Calculated properties

| Crystal | Space group | System | Functional | Remark | Result | experiment |
|---|---|---|---|---|---|---|
| Fe5Co2Al7 | P2/m | - | r²SCAN | - | formation energy -0.29 eV/atom | - |
| CuCa2O3 | Immm | - | r2SCAN+U | - | maximum local moment m_max 0.55 Bohr magnetons; saturation magnetic polarisation Js 0.00 T; energy advantage of parallel spin alignment over the best alternative arrangement -177 meV per magnetic atom | ordered moment 0.09 μB (quasi one-dimensional corner-sharing Cu-O chain structure, single crystal, for Cu, zero-field muon spin relaxation) |
| Ni2Ba4O7 | C2/m | - | r²SCAN | the magnetic order is undecided | magnetic moment 0.16 μB per atom | - |
| SrGe2O5 | P43 | - | r2SCAN+U | - | formation energy -2.35 eV/atom | - |
| NbP2Se7 | Cccm | spin-restricted | r2SCAN+rVV10 | - | formation energy -0.33 eV/atom | - |
| BeMn3Nb3Si2 | P-62m | double counting: fixed, bands: r2scan, kelvin: 600 | r2SCAN+DMFT at 600 K with a fixed double counting, paramagnetic | - | gap in the paramagnetic DMFT spectral function 0.0 eV; largest persistent on-site moment along one axis in the paramagnetic DMFT solution 0.56 Bohr magnetons; maximum instantaneous local moment along a single axis (DMFT) 2.11 Bohr magnetons | - |
| Ga2PtCaO5 | Pnma | - | r²SCAN | - | mass density 6.43 g/cm³; E_hull (compound itself excluded from the hull) 244 meV atom⁻¹; E_coh 4.87 eV/atom | - |
| Fe14W3Ta9 | R3m | double counting: fixed, bands: pbesol, kelvin: 600 | PBEsol+DMFT at 600 K with a fixed double counting, paramagnetic | - | gap in the paramagnetic DMFT spectral function 0.0 eV; effective mass enhancement from dynamical mean-field theory 1.83; DMFT-calculated electronic heat capacity coefficient per f.u. 202.7 mJ/(mol K²); largest persistent on-site moment along one axis in the paramagnetic DMFT solution 0.84 Bohr magnetons; maximum instantaneous local moment along a single axis (DMFT) 1.98 Bohr magnetons | - |
| Cr2WV | P4/nmm | - | r²SCAN | - | mass density 10.14 g/cm³; E_hull (compound itself excluded from the hull) 28 meV atom⁻¹; E_coh 4.92 eV/atom; density of states at the Fermi level 0.38 per eV per atom | - |
| ScBO3 | Cmcm | - | HSE06 | - | calculated E_gap 5.72 eV | - |
| Ta2MnFe3 | R-3m | - | r²SCAN | - | magnetic moment 1.26 μB per atom | - |
| RbPO3 | Cmcm | - | r²SCAN | - | mass density 3.33 g/cm³; E_hull (compound itself excluded from the hull) 197 meV atom⁻¹; E_coh 4.78 eV/atom | - |
| Mn3HTe2Br | P2221 | - | r2SCAN+rVV10 | - | maximum local moment m_max 4.24 Bohr magnetons; saturation magnetic polarisation Js 0.00 T; energy advantage of parallel spin alignment over the best alternative arrangement -245 meV per magnetic atom | - |
| NbHfLaO5 | Pbca | - | r2SCAN+rVV10 | - | formation energy -3.47 eV/atom | - |
| VGaSi2 | C2 | - | r²SCAN | - | formation energy -0.30 eV/atom | - |
| Ruddlesden-Popper Mo2Sr3O7 | I4/mmm | - | r²SCAN | - | compression modulus 159 GPa | - |
| LaBN2 | P-1 | - | HSE06 | - | calculated E_gap 3.22 eV | - |
| Mn3CuLiSe4 | P-43m | - | r²SCAN | - | formation energy -0.88 eV/atom | - |
| CoFeSc2GaO7 | P63mc | - | LDA+U, by the generalised Bloch theorem | - | spin-spiral period from the generalized Bloch theorem 5 Å | - |
| YLa5Ge4 | P21/m | - | r²SCAN | the magnetic order is undecided | maximum local moment m_max 0.15 Bohr magnetons; saturation magnetic polarisation Js 0.00 T; Fermi-level spin polarization magnitude 0.00 %; energy advantage of parallel spin alignment over the best alternative arrangement -1 meV per magnetic atom | - |
| Ru2Ca2O7 | Fd-3m | - | r²SCAN | - | E(trial's own order) − E(lowest order found, collinear or not) 0.0 meV per magnetic atom; stabilisation energy of non-collinear magnetic order at fixed crystal structure 0.0 meV per magnetic atom; noncollinear stabilization energy relative to the most stable collinear configuration 0.0 meV per magnetic atom; stabilisation energy of non-coplanar magnetic order with respect to the lowest-energy planar or collinear order 0.0 meV per magnetic atom; stabilisation of the most favourable collinear or non-collinear magnetic structure with respect to FM 134 meV per magnetic atom; magnetisation μ₀M with spins free to rotate 0.00 T | - |
| ordered Mg0.5Zn0.5S | Pna21 | - | r2SCANh | - | formation energy -1.34 eV/atom | - |
| FeBiSr2O6 | P21/c | - | r2SCAN+U | - | mass density 6.72 g/cm³ | - |
| VAsO4F | Pmmn | - | r2SCAN+U+rVV10 | - | magnetic moment 0.00 μB per atom | - |